Calculated properties

Q: What does AM05 give for Ti2N2O (Cmc21, #36) (-0.75% biaxial strain in the (010) plane)?
A: The computed minimum direct energy gap is 2.172 eV.

Q: What does PW91 give for TiSiO4 (titanium orthosilicate) (F-43m, #216)?
A: The computed minimum direct energy gap is 4.360 eV.

Task: estimate the LAK result for ZnO (zinc oxide) (+3% biaxial strain in the (11-20) plane).
Answer: computed minimum direct energy gap 1.196 eV
When unstrained ZnO (adamantine, P63mc) is measured, the band gap is 3.3 eV (300 K).

Q: What does optB88-vdW give for SnHfTe4 (I-4, #82) (+2.4% biaxial strain in the (001) plane, other dimensions held)?
A: The computed minimum direct energy gap is 0.557 eV.

Task: estimate the GW (G₀W₀@PBE) result for B8 magnesium telluride.
Answer: computed minimum direct energy gap 2.937 eV
As measured, MgTe (F-43m) has a band gap of 3.5 eV (quoted in the Experimental column of Table 1).

Q: What does HSE06@PBE give for Ga2LiNaSe4 (C2221, #20)?
A: The computed minimum direct energy gap is 2.821 eV.

Task: estimate the DFT (r2SCAN) result for LaScO3 (lanthanum scandate) (P-3m1, #164) (on the lattice of LaYO3).
Answer: computed minimum direct energy gap 3.525 eV
In the lab, unstrained LaScO3 (Pnma) shows a band gap of 6.0 eV (onset of optical conductivity).

Q: What does HSE06@PBE give for GaBaLiP2 (I-4m2, #119)?
A: The computed minimum direct energy gap is 1.139 eV.

Task: estimate the DFT (PBEsol) result for TlBiS2 (thallium bismuth sulfide) (R-3m, #166) (-1.2% uniaxial strain along [11-20]).
Answer: computed minimum direct energy gap 0.185 eV
In experiments on unstrained TlBiS2 (R-3m), the band gap is 0.4 eV.

Q: What does AM05 give for ZrSi5N8 (Pm)?
A: The computed minimum direct energy gap is 2.566 eV.

Task: estimate the PBE+D3(BJ) result for GeSiO4 (C2, #5).
Answer: computed minimum direct energy gap 4.228 eV

Task: estimate the DFT (PBE) result for LuYLa2O6 (Pm, #6).
Answer: computed minimum direct energy gap 4.151 eV